Computed values

Lu3Ru2Al (P4/mmm) (-1.2% biaxial strain in the (001) plane) was studied in DFT (r2SCAN), where its unit-cell parameter a equals 3.342 Å, its lattice constant c equals 10.38 Å, its volumetric mass density equals 10.80 g/cc, its avg. NN distance r_NN equals 2.878 Å, its shortest center-to-vertex distance in the Ru coordination polyhedron equals 2.824 Å and its longest Ru–neighbour distance in the first coordination sphere equals 2.909 Å. Ru4CoAl5 (P4/mmm, no. 123) was studied in MACE-MPA-0 (machine-learned potential), where its lowest optical-branch frequency at the BZ center (negative for an imaginary mode) equals 78.52 1/cm. Within r²SCAN+D3(BJ), SiH4 (C2/c, no. 15) (at p = 2 GPa) is found to have a unit-cell parameter a of 7.652 Å, a b-axis lattice constant of 3.939 Å, a lattice constant c of 7.671 Å, a volumetric mass density of 1.085 g/cc, an avg. NN distance r_NN of 1.475 Å and an average distance from the Si site to its 4 nearest neighbors of 1.475 Å. Within DFT (PBEsol), Ag2InBr5 (Cmcm, no. 63) is found to have a direction-averaged hole mass m_h (harmonic mean) of 0.709 m0. Within DFT (PBEsol), UCu2Si2 (P4/nmm, no. 129) is found to have an average volume per atom of 15 A^3/atom. In the lab, UCu2Si2 (I4/mmm) shows a volume of 15.75 Å³/atom (diffraction). PdAgZnAl (F-43m, no. 216) (lattice fixed to that of PdAgZnIn) was studied in hybrid DFT (HSE06), where its elastic constant C44 equals 37.20 GPa and its ν (Hill average) equals 0.351. CsLaS2 (R-3m) was studied in DFT (LDA) (remark: doubtful), where its direction-averaged hole mass m_h (harmonic mean) equals 0.770 m0. Mn3FePd4 (P4/mmm, no. 123) was studied in DFT (PBEsol) (remark: not the ground state; without LO-TO splitting), where its highest optical phonon frequency at Γ equals 242 1/cm. Within WC, Mn2Ge (P63/mmc) (-3% uniaxial strain along [0001]) is found to have a DOS within ~0.2 eV of E_F of 0.985 states/eV per atom, a spin polarization near the Fermi level of -11.33 % and a highest spin magnetic moment among all atomic sites of 1.835 μ_B. Within DFT (r2SCAN), HgAlN3O6 (R3, no. 146) is found to have an average volume per atom of 19 A^3/atom. Within MACE-MPA-0 (machine-learned potential), Ni7Li3 (C2/m, no. 12) is found to have a Hill-averaged shear modulus G_H of 43.91 GPa, a VRH Young's modulus of 117.1 GPa, a ν (Hill average) of 0.333, an aggregate compressional wave velocity V_P of 5.213 km s⁻¹, a polycrystalline transverse sound velocity of 2.606 km s⁻¹ and an elastic-constant Debye temperature T_D of 390.4 K. Within DFT (r2SCAN), Nb8Cd (I4/mmm) is found to have a bulk modulus K of 163 GPa. Within DFT (r2SCAN), Zr2CoNi3Ge3 (Amm2, no. 38) ((001) in-plane biaxial strain of +1%) is found to have an average volume per atom of 14 A^3/atom. Within GAM, Mg4Se3S (P-43m) is found to have a Hill-averaged shear modulus G_H of 19.59 GPa, a VRH Young's modulus of 51.26 GPa, an elastic constant C11 of 59.91 GPa, an elastic constant C12 of 36.78 GPa and an elastic constant C44 of 27.89 GPa. LuFeNS (P4/mmm, no. 123) was studied in LDA+U (remark: not the ground state), where its DOS within ~0.2 eV of E_F equals 0.583 states/eV per atom, its average electron speed at the Fermi level equals 2.195 10⁵ m/s, its spin polarization near the Fermi level equals -97.22 % and its highest spin magnetic moment among all atomic sites equals 3.550 μ_B. CrCo5 (P4/mmm, no. 123) was studied in DFT (r2SCAN) (remark: doubtful), where its average volume per atom equals 11 A^3/atom. Within AM05, VMn2Ge (P4/mmm, no. 123) ((100) in-plane biaxial strain of +1.2%) is found to have a DOS within ~0.2 eV of E_F of 0.793 states/eV per atom, an average electron speed at the Fermi level of 2.240 10⁵ m/s, a spin polarization near the Fermi level of -68.74 % and a highest spin magnetic moment among all atomic sites of 0.627 μ_B. Zn4S2SeTe (Pm, no. 6) ((001) in-plane biaxial strain of -1.6%) was studied in Stillinger-Weber (force field), where its E_strain equals 5.587 meV atom⁻¹ and its average of the two in-plane principal stresses (tension taken as positive) equals -2.468 GPa. Within r²SCAN-L, In3Ga4PAs6 (Cm, no. 8) is found to have a calculated min. direct gap of 0.379 eV. Within MS2, Ba2TlPCl2 (P-6m2, no. 187) ((0001) in-plane biaxial strain of +1.5%) is found to have an average volume per atom of 35 A^3/atom. Within PET-OMat-S (machine-learned potential), HfZrTi2Pd4Cu4Zn4 (I-42m, no. 121) (remark: without LO-TO splitting) is found to have a highest optical phonon frequency at Γ of 227 1/cm. KAgPtF6 (P312, no. 149) was studied in PET-MAD-S 1.6 (machine-learned potential), where its formation enthalpy equals -1.9 eV per atom. CsCl-type PbSe was studied in DFT (r2SCAN), where its DOS within ~0.2 eV of E_F equals 0.365 states/eV per atom and its average electron speed at the Fermi level equals 4.218 10⁵ m/s. Mg2SbN3 (C2/c, no. 15) was studied in hybrid DFT (HSE06), where its average volume per atom equals 13 A^3/atom. MnFe8Co3Pt4 (P4mm, no. 99) was studied in hybrid DFT (HSE06), where its DOS within ~0.4 eV of E_F equals 0.308 states/eV per atom, its spin polarization near the Fermi level equals -38.41 % and its highest spin magnetic moment among all atomic sites equals 3.440 μ_B. AgPb2As3 (Cc, no. 9) was studied in DFT (r2SCAN), where its average volume per atom equals 30 A^3/atom. Within DFT (LDA), C8H6CrSe4 (P-1, no. 2) is found to have an average volume per atom of 14 A^3/atom. Li7In (P-1, no. 2) was studied in DFT (LDA), where its lowest optical-branch frequency at the BZ center (negative for an imaginary mode) equals 96.00 1/cm. Within DFT (r2SCAN), NiPd3InBi (P3m1, no. 156) is found to have a formation enthalpy of -0.2 eV per atom. Within Stillinger-Weber (force field), HgZn3SSe3 (Cm) is found to have a Hill-averaged shear modulus G_H of 28.01 GPa, a VRH Young's modulus of 74.02 GPa, a ν (Hill average) of 0.321, an aggregate compressional wave velocity V_P of 4.238 km s⁻¹, a polycrystalline transverse sound velocity of 2.174 km s⁻¹ and an elastic-constant Debye temperature T_D of 253.8 K. Within TM, Zr3S2Se2Te2 (P3m1, no. 156) (ordered, space group P3m1, 17% unlike pairs) (remark: doubtful: it includes the strain energy of another functional's geometry) is found to have a total energy minus that of the P3m1 configuration in which 33% of pairs are unlike of 3.294 meV atom⁻¹. hexagonal Co3N ((11-20) in-plane biaxial strain of -1%) was studied in SevenNet-l3i5 (machine-learned potential), where its E_strain equals 1.011 meV atom⁻¹ and its average of the two in-plane principal stresses (tension taken as positive) equals -1.612 GPa.